DFT results

GaAl2N3 [Imm2], under 6 GPa by HSE06 -> computed smallest direct gap 4.662 eV; vs experimental value: GaAl2N3 (alloy, P63mc): band gap 4.87 eV (film, optical transmittance and reflectance)
platinum ditelluride [Pnnm] by optB88-vdW -> volume 28 Å³/atom; vs experimental value: PtTe2 (P-3m1): volume 24.43 Å³/atom (diffraction)
CdI2-type nickel ditelluride by r2SCAN -> phonon-limited resistivity at 300 K 26 μΩ cm
Zr2N2Se [P6_3/mmc], +1% equibiaxial strain in (0001) by PET-OMAD-S+D3(BJ) (machine-learned potential) -> volume 15 Å³/atom